DFT results

Task: estimate the r2SCAN result for Pt3Ti (P63/mmc, hexagonal).
Answer: cell volume per atom 15 Å³ per atom
As measured, Pt3Ti (P-3m1) has a volume of 14.61 Å³/atom (diffraction).